GFN1-xTB (tight binding) predicts that Al2AsGa2P3 (Amm2, #38) has an energy relative to the composition-weighted average of Ga4P3As and Al4P3As in their Amm2 forms of -43.20 meV/atom.
PBEsol predicts that BaGe3 (P63/mmc) has a cell length a of 6.747 Å, a unit-cell edge length c of 5.074 Å, a ρ of 5.897 g/cm³, a mean NN distance of 2.793 Å and a shortest interatomic distance d_min of 2.589 Å. In experiments on it, a = 6.829, c = 5.03 Å (293 K, powder XRD).